Simulation summary

Crystal, Symmetry, Case, Functional, E_vac − E_CBM [eV], observed
β-gallium(III) oxide, -, "(100) face, 11.9 Å thick layer", DFT-PBEsol, 4.86, "electron affinity = 4 eV (single crystal, (100) face, photoemission spectroscopy)"
BiSbTe₃, C2/m, "freestanding sheet, 2-layer", DFT (LDA), 4.68, -
MgIn₂HfO₆, P3̄m1, "(112̄0) face, 5.2 Å thick layer", DFT-PBEsol, 3.80, -
hexagonal-diamond germanium, P6₃/mmc, "(112̄0) face, 6.1-Å-thick slab passivated with hydrogen", DFT-PBE, 3.09, -
AlN, F-43m, "(110) surface, 7.7 Å film", HSE06@PBE, 2.82, "AlN (wurtzite, P63mc): electron affinity = 1.9 eV (298 K)"
rutile TiO2, P42/mnm, "(001) surface, 7.3 Å film", DFT (LDA), 4.36, "TiO2 (rutile, P42/mnm): electron affinity = 3.9 eV (approximate)"
α-bismuth telluride, -, "freestanding sheet, number of layers: 1", DFT (LDA), 4.46, Bi2Te3 (R-3m): electron affinity = 5.2 eV
half-Heusler ScAuSn, F-43m, "(110) surface, 4.5 Å film", DFT-PBE, 3.79, -